Computed values

1. ordered Cu2Sb0.5As0.5 (space group #99), V_Cu⁰ (next to 1 As, 4 Cu and 4 Sb), supercell of 24 atoms: DFT (PBE) D(E) averaged from about 0.4 eV below to about 0.4 eV above EF 0.316 states/eV per atom
2. rock salt RbF: DFT (PBEsol) ε(0) 7 [lab value: static permittivity 6.5 (NaCl structure, 300 K, 500 Hz to 20 MHz)]
3. Fe2PtNi9 (space group #164): PET-OMat-S (machine-learned potential) bulk modulus K 184 GPa
4. Cd4Mg4Se3Te5 (space group Pm): DFT (PBEsol) computed E_gap 1.1 eV
5. Cd6TeS3Se2 (space group #8): SevenNet-l3i5 (machine-learned potential) Hill shear modulus 13.85 GPa, aggregate Young's modulus Y (VRH) 37.86 GPa, maximum zone-centre phonon frequency ω_max of the modelled cell 259.3 1/cm, mixing enthalpy with respect to Cm Cd3S2Se and Cm Cd3Te2Se 9.024 meV/atom, νH 0.366, longitudinal sound velocity vl (polycrystalline) 3.609 km/s
6. ordered YRe2Si0.5Ge0.5C (space group #38): MACE-MPA-0 (machine-learned potential) formation enthalpy -0.4 eV atom⁻¹
7. bcc Fe(001) slab, 8.5 Å slab: r2SCAN meta-GGA work function 3.7 eV [lab value: work function 4.4 eV ((001) face, approximate value)]
8. AuSb2 (space group Pa-3), Ge substituting for Sb, 1 in 16: DFT (PBE) D(E) averaged from about 0.4 eV below to about 0.4 eV above EF 0.430 states/eV per atom
9. Cu12AlZnBi2 (space group #187): AM05 (remark: doubtful: it includes the strain energy of another functional's geometry) formation enthalpy 0.1 eV atom⁻¹
10. Al2NAs (space group #156): DFT (PBEsol) D(E) averaged from about 0.4 eV below to about 0.4 eV above EF 0.118 states/eV per atom
11. β-Si3N4(0001) slab, 7.3 Å slab: r2SCAN meta-GGA ionization potential (IP) 6.0 eV
12. Ir3Ge7-type Mo3Sb7: DFT (PBEsol) lattice parameter a 9.540 Å [lab value: a = 9.551 Å (cubic Ir3Ge7-type, powder X-ray diffraction)]
13. MgCd2ZnHg2O6 (space group #8): DFT (PBEsol) mean interatomic distance between zinc and its 4 nearest neighbouring atoms 1.990 Å, mean interatomic distance between mercury and its 4 nearest neighbouring atoms 2.265 Å
14. ordered LiTa0.5Nb0.5O3 (space group #146): HSE03 computed E_gap 5.4 eV
15. Li5NCl2 (space group #166): HSE06 hybrid DFT computed E_gap 3.2 eV
16. Ge2PbC3 (space group #156), 2D sheet, 2 layers thick: DFT-LDA (remark: doubtful) work function 4.3 eV
17. ordered ZnS0.5Te0.5 (space group #160): DFT (PBEsol) volume 23 Å³/atom
18. MoW2Sn6 (space group C222): DFT-LDA Hill shear modulus 80.83 GPa, aggregate Young's modulus Y (VRH) 206.1 GPa, maximum zone-centre phonon frequency ω_max of the modelled cell 215.7 1/cm, mixing enthalpy with respect to P6222 MoSn2 and P6222 WSn2 -2.663 meV/atom, νH 0.275, longitudinal sound velocity vl (polycrystalline) 4.739 km/s
19. Sr2HfSiO6 (space group Fm-3m), (110) surface, 10.9 Å film: r2SCAN+D3(BJ) E_vac − E_CBM 3.5 eV
20. cotunnite (PbCl2) (space group Pnma), (010) surface, 6.7 Å film: WC ionization potential (IP) 7.4 eV
21. rock-salt TiN (space group Fm-3m), (001) surface, 8.4 Å film: DFT (PBEsol) surface energy per unit area 1.6 J/m2
22. rock-salt TlBr (space group Fm-3m), neutral H interstitial, 32-atom cell, Br-rich: DFT-LDA (remark: doubtful: it includes the strain energy of another functional's geometry) E_form 2.0 eV
23. AgAl (space group #141): PET-OMat-S (machine-learned potential) volume 17 Å³/atom [lab value: AgAl (R-3m): volume 17.18 Å³/atom (diffraction)]
24. Sr2TiSnO6(100) slab (space group #87), 8.3 Å slab: DFT-LDA E_vac − E_CBM 4.1 eV